formula  symmetry  system  method  remark  result  lab value
Ta2GaC MAX phase  P63/mmc  at 16 GPa  SG4  -  density of states within about 0.2 eV of the Fermi level 0.334 states/eV per atom  -
LuScO3  R3c  -  DFT (PBEsol)  -  bulk modulus 168 GPa  -
Mg2Pb2S2TeSe  Pm, monoclinic  -  PET-OMat-S (machine-learned potential)  without LO-TO splitting  highest zone-center phonon 349 cm-1  -
AuCu3Sn4  P-3m1, trigonal  +1% uniaxial deformation along [11-20]  SCAN  -  density of states within about 0.2 eV of the Fermi level 0.310 states/eV per atom  -
NiAs-type PtSb  P63/mmc, hexagonal  -  r2SCAN meta-GGA  -  elastic Debye temperature 199.8 K  -
RbCN5O2  Cc, monoclinic  -  HSE06 hybrid DFT  -  lattice constant a 12.02 Å; lattice constant b 5.337 Å; lattice constant c 8.976 Å; density 2.309 g/cm³; mean distance to the nearest neighbour 1.473 Å; β of the conventional cell 94.82 °  -
SrBa2PbTe4  P2/m, monoclinic  -  r2SCAN meta-GGA  doubtful  electron effective mass 0.41 m_e  -
SrPtSn2Ge  I4mm, tetragonal  -  HISS  -  lowest optical phonon at the zone centre (negative if imaginary) 76.71 cm⁻¹  -
Sr2ScO3F  P4/nmm, tetragonal  -  r2SCAN meta-GGA  -  volume 15.1 Å³/atom  -
HfFe4Al8  I4/mmm  at 5 GPa  HSE06 hybrid DFT  -  calculated band gap 0.00 eV  -
CaInI3  P21/m  -  rVV10  -  formation energy -1.48 eV/atom  -
W2SSe3  P3m1, trigonal  -  GFN1-xTB (tight binding)  -  calculated band gap 1.40 eV  -
Ni2AgIn2  P3m1, trigonal  -  PBEsol+DMFT  -  largest lasting moment of a d shell in the paramagnet 0.073 μB; largest instantaneous moment of a d shell 0.960 μB; mass enhancement of the quasiparticles 1.258  -
CsCdAs3O6  R3, rhombohedral  -  MACE-MPA-0 (machine-learned potential)  -  shear modulus (Hill average) 8.69 GPa; Young's modulus (Hill average) 22.86 GPa; elastic constant C11 26.12 GPa; elastic constant C12 15.27 GPa; elastic constant C13 12.61 GPa; elastic constant C33 62.08 GPa  -
Cs5AuO2Se  P4/mmm, tetragonal  -  r2SCAN meta-GGA  -  reflectance at 589 nm 12.31 %; refractive index at 589 nm 2.079; extinction coefficient at 589 nm 0.050; refractive index at 193 nm 1.522; extinction coefficient at 193 nm 0.956  -
SnGeSe2  Pmn21  +1% uniaxial strain along [100]  r2SCAN+rVV10  doubtful  electron effective mass 0.31 m_e  -
CuFe3PtNi  Pm, monoclinic  -  MACE-MPA-0 (machine-learned potential)  -  volume 12.6 Å³/atom  -
Pb2HgO2Cl2  C2/m, monoclinic  -  SCAN  -  median energy of the optical transitions 6.387 eV  -
Sr2HfBiO6  P-1  -  r2SCAN meta-GGA  -  density of states within about 0.2 eV of the Fermi level 0.268 states/eV per atom  -
AuCu  Pm-3m, cubic  -  HSEsol  -  calculated band gap 0.00 eV  -
Mg6Co4ZnCdSi4  Cm, monoclinic  -  DFT-LDA  -  density of states within about 0.4 eV of the Fermi level 0.347 states/eV per atom  -
Ba2CaRuS6  I4/m, tetragonal  -  MACE-MPA-0 (machine-learned potential)  without LO-TO splitting  highest zone-center phonon 304 cm-1  -
Mn3FeCo2Ni6  Pmm2  -1% biaxial strain in the (001) plane  HISS  -  density of states within about 0.4 eV of the Fermi level 0.362 states/eV per atom; spin polarisation near the Fermi level -54.87 %; largest spin moment on one atom 3.864 μB  -
Mo  Im-3m  +2.4% uniaxial strain along [001], other dimensions held  spline MEAM (force field)  -  energy relative to the unstrained cell 11.64 meV/atom; uniaxial stress, positive in tension 9.609 GPa  -
GeH3Cl (germyl chloride)  Cmc21, orthorhombic  under 3 GPa  HSE06+D3  doubtful  hole mass (harmonic mean over directions) 1.036 m_e  -
Fe2Pt3Ni7  C2/m, monoclinic  -  DFT (PBEsol)  -  volume 11.8 Å³/atom  -
C5H12Cl2N4OZn  P-1, triclinic  -  HSE06+D3(BJ)  -  volume 10.6 Å³/atom  volume = 11.14 Å³/atom (100 K, diffraction)
ZnInPSe  R3m, rhombohedral  -  MACE-MPA-0+D3(BJ) (machine-learned potential)  without LO-TO splitting  highest zone-center phonon 331 cm-1  -
scheelite strontium tungstate  -  uniaxially strained by +3% along [110], zero transverse strain  DD-RSH-CAM  -  calculated band gap 7.79 eV  -
NbZn2Tl  P4/mmm, tetragonal  -  r2SCAN meta-GGA  -  density of states within about 0.2 eV of the Fermi level 0.224 states/eV per atom; mean Fermi velocity 7.153 10⁵ m/s; shear modulus (Hill average) 66.29 GPa; Young's modulus (Hill average) 168.3 GPa; elastic constant C11 207.2 GPa; elastic constant C12 97.09 GPa  -
Fe2P2O7 (iron(II) pyrophosphate)  C2/m, monoclinic  +1% uniaxial deformation along [010]  DFT (PBEsol)  -  largest spin moment on one atom 3.605 μB; energy relative to the unstrained cell 0.268 meV/atom; uniaxial stress, positive in tension 1.029 GPa  -
TiMoAs  P-62m, hexagonal  -  DFT (PBEsol)  -  volume 15.2 Å³/atom  -